Simulation summary

r2SCAN predicts that CdHg6Te7 (space group R3m) has a length of lattice vector a of 4.649 Å, a lattice parameter c of 79.59 Å, a density of 7.388 g/cc and an average nearest-neighbor distance of 2.844 Å.
As measured, K3VO4 (I-42m) has a = 5.93, c = 8.11 Å (diffraction). r2SCAN gives K3VO4 (tripotassium vanadate) (space group No. 121) a length of lattice vector a of 5.596 Å, a lattice parameter c of 10.27 Å, a density of 2.398 g/cc, an average nearest-neighbor distance of 2.065 Å, a minimum first-shell distance around O of 1.720 Å and a largest O–ligand distance in the first coordination shell of 1.720 Å.
Measurements on La2CuO4 (Cmce) find a = 3.8 Å (on the paper's own axes) and a density of 7.03 g/cm³ (single crystal, annealed in N2). PBEsol gives La2CuO4 (space group Cmce) a length of lattice vector a of 5.258 Å, a lattice parameter b of 13.02 Å, a lattice parameter c of 5.455 Å, a density of 7.209 g/cc and an average nearest-neighbor distance of 2.137 Å.
As measured, HfS2 (P-3m1) at ambient pressure has a = 3.635, c = 5.856 Å and a density of 6.03 g/cm³. r2SCAN+D3(BJ) predicts that 1T-HfS2 (space group P-3m1) (at 1.5 GPa) has a length of lattice vector a of 3.598 Å, a lattice parameter c of 5.703 Å, a density of 6.301 g/cc, an average nearest-neighbor distance of 2.526 Å, a minimum first-shell distance around S of 2.526 Å and a largest S–ligand distance in the first coordination shell of 2.526 Å.
HSE06 predicts that GaAl3As3Sb (space group No. 156) (-2.4% biaxial strain in the (0001) plane) has a length of lattice vector a of 3.995 Å, a lattice parameter c of 13.64 Å, a density of 4.380 g/cc, an average nearest-neighbor distance of 2.465 Å, a minimum first-shell distance around Sb of 2.556 Å and a largest Sb–ligand distance in the first coordination shell of 2.652 Å.
r2SCAN gives BaBO3 (space group No. 1) a length of lattice vector a of 3.912 Å, a lattice parameter b of 5.410 Å, a lattice parameter c of 8.012 Å, a density of 4.145 g/cc and an average nearest-neighbor distance of 1.624 Å.
r2SCAN gives ZnN6 (space group No. 5) (-0.8% biaxial strain in the (001) plane) a length of lattice vector a of 10.89 Å, a lattice parameter b of 5.585 Å, a density of 2.546 g/cc, an average nearest-neighbor distance of 1.279 Å, a largest N–ligand distance in the first coordination shell of 1.221 Å and an out-of-plane strain ε⊥ for the (001) orientation of 0.468 %.
r2SCAN gives SrAu2Al3 (space group P6/mmm) a length of lattice vector a of 5.673 Å, a lattice parameter c of 4.292 Å, a density of 7.807 g/cc, an average nearest-neighbor distance of 2.796 Å and an average distance between Au and its 6 nearest neighbours of 2.700 Å.